{"compound": "15R-ZnS", "method": "DFT-PBEsol", "electron effective mass [electron masses]": 0.17, "experiment": "ZnS (hexagonal (C6v)): electron mass = 0.28 m_e (single crystal)"}
{"compound": "2H-WS2", "space_group": "P63/mmc", "system": "-0.75% uniaxial strain along [11-20]", "method": "GFN1-xTB (tight binding)", "remark": "doubtful: it relaxed to a cell whose proportions differ from the given one's by over 8%; without LO-TO splitting", "highest zone-center phonon [cm⁻¹]": 452, "experiment": "WS2 (P63/mmc): highest zone-centre phonon = 438 cm⁻¹ (at 300 K, by infrared reflectance, on a pressed pellet)"}
{"compound": "ScPSe2Te2", "space_group": "P-6m2", "method": "rev-vdW-DF2", "volume [Å³ per atom]": 25.5}
{"compound": "ordered AlP0.75As0.25", "space_group": "Amm2, orthorhombic", "system": "-2.4% biaxial strain in the (001) plane", "method": "PBE0@PBE", "calculated band gap [eV]": 2.39}
{"compound": "fcc Ca", "method": "DFT (r2SCAN)", "mean Fermi velocity [10⁵ m/s]": 4.618, "energy relative to the I4/mmm structure [meV/atom]": -15.21}
{"compound": "In2AlP2As", "space_group": "I-4m2", "method": "DFT-PBEsol", "lowest optical phonon at the zone centre (negative if imaginary) [cm⁻¹]": 55.33}
{"compound": "Cu2F3", "space_group": "R-3c", "method": "WC", "density of states within about 0.2 eV of the Fermi level [states/eV per atom]": 0.919, "spin polarisation near the Fermi level [%]": -99.06, "largest spin moment on one atom [μB]": 0.401}
{"compound": "Tl4C3", "space_group": "R-3m, rhombohedral", "method": "PET-MAD-S 1.6 (machine-learned potential)", "bulk modulus [GPa]": 69}
{"compound": "HfSi2C3", "space_group": "P3m1, trigonal", "method": "rVV10", "calculated band gap [eV]": 1.08}
{"compound": "BaCaTi2O6", "space_group": "Amm2, orthorhombic", "method": "SevenNet-l3i5 (machine-learned potential)", "formation energy [eV per atom]": -3.09}
{"compound": "TaWCo6", "space_group": "P-6m2, hexagonal", "system": "-2.4% biaxial strain in the (11-20) plane", "method": "DFT-PBEsol", "remark": "doubtful", "strain normal to the (11-20) plane [%]": 2.162}
{"compound": "AuC6", "space_group": "P6/mmm, hexagonal", "system": "at 6 GPa", "method": "DFT-PBEsol", "lattice constant a [Å]": 4.246, "lattice constant c [Å]": 4.822, "density [g/cm³]": 5.933, "mean distance to the nearest neighbour [Å]": 1.605, "shortest distance from C to its first shell of neighbours [Å]": 1.406, "longest distance from C to its first shell of neighbours [Å]": 1.420}